Computed values

With r2SCAN+U, we obtain for IrO4V [C2/m] a magnetic moment per atom of 0.00 Bohr magnetons per atom.

Calculations on ordered Ba0.5Sr1.5ScGaO5 [P2_1] with r2SCAN meta-GGA yield a mass density of 5.04 g/cc, an E_compound − E_competing phases of 5 meV atom⁻¹ and an atomization energy per atom of 5.82 eV per atom.

Calculations on BiGeLiS4 [P4/nnc] with r2SCAN+rVV10 yield a heat of formation of -0.63 eV per atom.

Calculations on MgGaSiAs3 [Cc] with r2SCAN+rVV10 yield a heat of formation of -0.38 eV per atom.

Calculations on InSb7Sn4 [P3m1] with r2SCAN+rVV10 yield an energy width of the hyperbolic regime of 0.00 eV, a metric chroma (C*) of 0.0, a CIELAB L* of 94, an a* (CIE 1976 L*a*b*) of 0.00, a b* color value (+ yellow, − blue) of 0.0 and a smallest eigenvalue of the plasma frequency tensor of 4.20 eV.

Calculations on InIr2Pt4Sn [P4/mmm] with r2SCAN meta-GGA yield a heat of formation of -0.23 eV per atom.

Calculations on CuLaO3 [P2_1/c] with r2SCAN+U yield a volume of 13.9 Å³ per atom. Measurements on CuLaO3 (P4/mmm) find a volume of 11.59 Å³/atom (diffraction).

With linear response in r2SCAN, we obtain for YScSe2 [R3m] an EPC constant λ of 0.17.

Calculations on Ta2Cr4Si5 [Ibam] with r2SCAN meta-GGA yield a bulk elastic modulus of 175 GPa.

With DD-r2SCANH, we obtain for AlB3CaO7 [Pc] a calculated band gap of 9.52 eV.

Calculations on AlBe2 [Fd-3m] with r2SCAN meta-GGA yield a volume of 10.3 Å³ per atom.

With r2SCAN meta-GGA, we obtain for CaNa4Pd [Cmcm] a volume of 32.9 Å³ per atom.

With r2SCAN meta-GGA, we obtain for Cd4LiMg4 [P-3m1] an E_compound − E_competing phases of 24 meV atom⁻¹ and an electronic DOS g(E_F) of 0.28 per eV per atom.

With r2SCAN, of the electrons alone, at long wavelengths, we obtain for GeO8Zr3 [I-42m] a Δn of 0.086 and a refraction index of 2.187.

Calculations on InPd2Pr [Fm-3m] with r2SCAN+rVV10 yield a volume of 20.5 Å³ per atom.

With HSE06 hybrid DFT, we obtain for Ba2IrMgO6 [Fm-3m] a calculated direct gap E_g^dir of 1.76 eV.

Calculations on the (001) facet of BiInPb4 [Amm2] with r2SCAN meta-GGA yield a surface formation energy of 0.30 J/m².

With r2SCAN+D4, we obtain for the (010) facet of Au3H2Pt [Cmcm] a vacuum work function of 4.67 eV.

With r2SCAN+rVV10, we obtain for K18Pr16S32Se3 [P2] a bulk elastic modulus of 42 GPa.

Calculations on kesterite Ag2SnTe4Zn (temperature: 600, bands: hse06, carriers: holes, doping: 19) with r2SCAN's bands fitted to HSE06's (with spin-orbit coupling) yield an electronic band gap used (HSE06 hybrid functional, spin-orbit effects included) of 0.71 eV.

Calculations on AsNa4Sc [I4/mmm] (spin-orbit: if heavy) with r2SCAN meta-GGA yield a line resistivity at 8 nm linewidth and 300 K (square cross-section, r2SCAN with any spin-orbit coupling correction) of 22.0 μΩ cm.

Calculations on the (001) surface of MnCo3 [P4/mmm] with r2SCAN meta-GGA yield a surface formation energy of 2.26 J/m².

Calculations on Al8Mg3P14Si3 [P1] with DFT (PBEsol) yield a bulk elastic modulus of 82 GPa.

Calculations on Mg2Zn3(Br3)2(OH)8 [P-1] with r2SCAN+rVV10 with independent particles and HSE06's gap, at long wavelengths yield an IPA birefringence Δn(0) in the static limit of 1.338 and an index of refraction n(λ → ∞) at the independent-particle level of 2.21.